## Ce<sub>2</sub>N<sub>2</sub>Te in I4/mmm, tetragonal
r²SCAN+SOC results
r²SCAN bandgap including SOC: 0.58 eV

## alpha-TeI in P-1
r²SCAN+SOC results
r²SCAN bandgap including SOC: 0.95 eV
expt.: band gap 1.1 eV (300 K, thermal activation)

## GaGeTe in R-3m
r²SCAN+SOC results
r²SCAN bandgap including SOC: 0.48 eV

## Li2CN2 in I4/mmm
r²SCAN+SOC results
r²SCAN bandgap including SOC: 4.05 eV

## K<sub>2</sub>TiAt<sub>6</sub> in Fm-3m, cubic
r²SCAN+SOC results
r²SCAN bandgap including SOC: 0.43 eV

## C9H11ClN6O2 in P21
r²SCAN+SOC results
r²SCAN bandgap including SOC: 2.67 eV

## C<sub>14</sub>H<sub>16</sub>O<sub>8</sub>S in P2<sub>1</sub>, monoclinic
r²SCAN+SOC results
r²SCAN bandgap including SOC: 4.20 eV

## Cs<sub>3</sub>Be<sub>2</sub>PaO<sub>6</sub> in P-3m1, trigonal
r²SCAN+SOC results
r²SCAN bandgap including SOC: 3.27 eV

## LaGaF in R-3m
r²SCAN+SOC results
r²SCAN bandgap including SOC: 0.42 eV

## bromine(V) fluoride in Cmc2<sub>1</sub>, orthorhombic
r²SCAN+SOC results
r²SCAN bandgap including SOC: 4.08 eV

## Cs3AlF6 in R-3
r²SCAN+SOC results
r²SCAN bandgap including SOC: 7.37 eV

## C<sub>4</sub>H<sub>12</sub>N<sub>18</sub>O<sub>4</sub>Zn in P2<sub>1</sub>/c, monoclinic
r²SCAN+SOC results
r²SCAN bandgap including SOC: 3.83 eV

## disodium disilicate in P2<sub>1</sub>/c, monoclinic
r²SCAN+SOC results
r²SCAN bandgap including SOC: 5.26 eV

## C<sub>14</sub>H<sub>15</sub>BrN<sub>2</sub>O in P-1, triclinic
r²SCAN+SOC results
r²SCAN bandgap including SOC: 3.43 eV

## C13H18N2O4S in P-1
r²SCAN+SOC results
r²SCAN bandgap including SOC: 3.63 eV

## AgPtGaO<sub>4</sub> in Imma, orthorhombic
r²SCAN+SOC results
r²SCAN bandgap including SOC: 1.12 eV